compound; space group; system; experiment; functional; calculated energy gap [eV]
orthorhombic SnPb2Se3; #71; -; SnPb2Se3 (alloy, Fm-3m): band gap = 0.1 eV (film, doped, 2 K, infrared Landau-level magneto-spectroscopy); MN15; 1.4
Li3CeBi2; P-3m1; +1.5% biaxial strain in the (10-10) plane; -; r2SCAN; 0.4
monoclinic WNbS4; #10; -; -; optB88-vdW; 0.0
orthorhombic MgAs2; #33; -; -; PBEsol; 1.0
orthorhombic CdAsP; #24; -; -; evGW0@PBEsol; 1.0
tetragonal Ba2FrF5; #139; lattice fixed to that of FrPb2F5; -; MS0; 6.6
hexagonal InLaO3; #194; -3% uniaxial deformation along [11-20], cell otherwise fixed; -; r2SCAN; 2.8
hexagonal CuNi2Ru; #187; -; -; HSE06; 0.0
orthorhombic Be3HgS2Se2; #25; -0.8% biaxial strain parallel to (001); -; evGW0@r2SCAN; 2.7
tetragonal Zn2RhCoHf8; #139; -; -; GAM; 0.0
Au3Sn; Pmmn; -; -; HSE06; 0.0
trigonal Cu3CsSe2; #164; -; -; HSE06; 2.6